Calculated properties

- In3P2As (space group P3m1), (11-20) surface, 8.5 Å film: r²SCAN E_vac − E_CBM 3.89 eV
- monoclinic Al3 Pd2 (space group C2/m), ε_biaxial = -1.5%, strain plane (112̄0): GGA-PBE density of states N(E) averaged over approximately EF ± 0.4 eV 0.248 states/eV per atom
- alpha-calcium difluoride, neutral interstitial H (Hᵢ), 24-atom simulation cell, Ca-rich chemical potentials: GGA-PBE (remark: doubtful: it includes the strain energy of another functional's geometry) formation energy E_f 2.64 eV
- trigonal ordered Zr₀.₇₅Ti₀.₂₅Re₂ (space group P3m1): r²SCAN mass density 14.69 g/cm³, mean nearest-neighbour (NN) spacing 2.730 angstrom, lattice parameter a 5.248 angstrom, unit-cell parameter c 8.586 angstrom, mean separation ⟨d⟩ between zirconium and its 16 closest neighbors 3.113 angstrom, mean separation ⟨d⟩ between titanium and its 16 closest neighbors 3.098 angstrom
- ReO3-type tungstic oxide, neutral interstitial H (Hᵢ), 32-atom simulation cell, O-rich chemical potentials: GGA-PBE formation energy E_f 2.48 eV
- tetragonal As1 Nb1 Si1 (space group P4/nmm): SCAN density of states N(E) averaged over approximately EF ± 0.4 eV 0.220 states/eV per atom
- fcc copper, (110)-oriented surface, thickness t = 18.9 Å: EAM (force field) E_surf 1.48 J m⁻² [experiment: Cu (Fm-3m): mean surface energy = 1.725 J/m² (crystal-vapor)]
- tetragonal Pb1 S2 Sn1 (space group P4/mmm), (110)-oriented surface, thickness t = 11.7 Å: r²SCAN (remark: doubtful: it includes the strain energy of another functional's geometry) E_surf 0.07 J m⁻²
- tetragonal Li₃PSe₄ (lithium tetraselenophosphate) (space group I4̄2m): PET-OMat-S+D3(BJ) (machine-learned potential) GH 7.93 GPa, Young's modulus (Voigt–Reuss–Hill average) 21.94 GPa, c11 39.89 GPa, c12 27.06 GPa, c13 29.70 GPa, c33 32.78 GPa
- ZrSnO4 (space group Pmma): r²SCAN maximum zone-centre phonon frequency ω_max of the modelled cell 951.0 cm-1
- orthorhombic Al1 Co2 O4 (space group Imma): GGA-PBE lattice parameter a 5.736 angstrom, length of lattice vector b 5.755 angstrom, unit-cell parameter c 8.135 angstrom
- alpha-PbO (space group P4/nmm), sheet, 1 layer: HSE06@PBE calculated band gap Eg 3.63 eV [experiment: bulk PbO (tetragonal alpha-PbO, P4/nmm): band gap = 1.9 eV (optical measurement)]
- Nb2O5 (space group Pbam), neutral F interstitial, 28-atom cell: HSE06@PBE calculated maximum bandgap in the neighbourhood of the Fermi energy 2.894 eV, calculated energy gap between occupied and unoccupied states 2.894 eV, net magnetic moment of the simulation cell (spin only) 1 Bohr magnetons, largest local spin magnetic moment μ_spin 0.479 Bohr magnetons [experiment: Nb2O5 (phase not stated): band gap = 3.4 eV (n-type)]
- orthorhombic Ca3 Se4 Sn1 (space group Pmmm), neutral Sn antisite on the Se site (SnSe) (site 3 of 3), supercell size: 32 atoms: GGA-PBEsol (remark: doubtful: the moment doesn't fit the electron count, so bands are partly filled on this k-mesh) net magnetic moment of the simulation cell (spin only) 1.333 Bohr magnetons, largest local spin magnetic moment μ_spin 0.345 Bohr magnetons
- trigonal Mo1 S1 Se1 (space group P3̄m1), 2D sheet, 3-layer-thick film: PBE+D3(BJ) mean nearest-neighbour (NN) spacing 2.445 angstrom, vertical height h between the lowest and highest atoms 15.70 angstrom, mean interlayer distance 6.229 angstrom
- tellurium-I, (0001)-oriented surface, thickness t = 6.0 Å: GGA-PBEsol (remark: doubtful: it includes the strain energy of another functional's geometry) E_surf 0.26 J m⁻²
- ZrTi5N6 (space group C2/m), neutral Ti vacancy (site 2 of 3), 36-atom cell: GGA-PBEsol density of states N(E) averaged over approximately EF ± 0.4 eV 0.354 states/eV per atom
- trigonal ordered Sn₀.₅Ge₀.₂₅Si₀.₂₅ (space group P3m1), (112̄0)-oriented surface, slab thickness 4.2 Å, H-passivated: r²SCAN ionization potential (IP) 5.47 eV
- Hf2Zr3O10 (space group I4/mmm), N substituting for O (site 3 of 3), 5% N: GGA-PBE lattice parameter a 3.602 angstrom, unit-cell parameter c 25.81 angstrom, doped-site bond distance d_avg, averaged over the 4 nearest neighbours 2.232 angstrom, volume change per atom 0.974 %
- monoclinic Pt1 Se4 Sn1 (space group P2/m), As on the Se site (AsSe) (next to 1 Pt and 2 Sn), site fraction 1/16: PET-OMat-S (machine-learned potential) (remark: doubtful: it includes the strain energy of another functional's geometry) substitution energy E_sub 1.03 eV
- trigonal Be3 C1 S1 (space group P3m1), with -1.2% equibiaxial strain parallel to (0001) in the ordered crystal's frame: PBE+D3(BJ) lattice parameter a 3.085 angstrom, unit-cell parameter c 5.964 angstrom
- trigonal Mo1 Se1 Te1 (space group P3m1), 2D sheet, 4-layer-thick film: DFT-LDA calculated band gap Eg 0.00 eV
- orthorhombic Ge1 In2 O7 Si1 (space group Imma): GGA-PBE average electron effective mass 0.22 m₀
- rhombohedral Al1 B1 N2 (space group R3m), (112̄0)-oriented surface, thickness t = 8.5 Å: PW91 E_vac − E_CBM 2.64 eV